Within HSE06, monazite-type CaSeO$_4$ is found to have a calculated least direct gap of 5.85 eV.

ZB InP was studied in HSE06, where its calculated least direct gap equals 1.42 eV. Measurements on it find a band gap of 1.35 eV (sphalerite, at Γ).

Within HSE06, Gd$_3$BiO$_3$ in C2/m, No. 12 is found to have a calculated least direct gap of 0.96 eV.

Sr$_6$Y$_2$Ga$_4$O$_{15}$ in P2/c, No. 13 was studied in HSE06, where its calculated least direct gap equals 5.28 eV.

orthorhombic YMnO$_3$ in Pnma, No. 62 was studied in HSE06, where its calculated least direct gap equals 2.89 eV and its calculated band gap with spin-orbit coupling equals 2.72 eV. Experimentally, YMnO3 (P63cm) has an optical gap of 1.35 eV (powder, absorption edge). Experimentally, YMnO3 (hexagonal, P63cm) has an optical gap of 1.28 eV (single crystal, 298 K, absorption edge).

wurtzite InN in P6$_3$mc, No. 186 was studied in r2SCANh, where its calculated least direct gap equals 0.62 eV, its calculated band gap with spin-orbit coupling equals 0.62 eV, its density equals 6.93 g/cm³ and its energy above competing phases equals -91 meV/atom. In the lab, it shows a band gap of 0.7 eV (300 K, direct), a band gap of 0.7 eV (wurtzite, 298 K, approximate) and a density of 6.81 g/cm³ (298 K).

Within HSE06, SiTeS in C2/m is found to have a calculated least direct gap of 2.55 eV.

Within HSE06, Na$_2$O in Fm$\bar{3}$m, No. 225 is found to have a calculated least direct gap of 3.50 eV.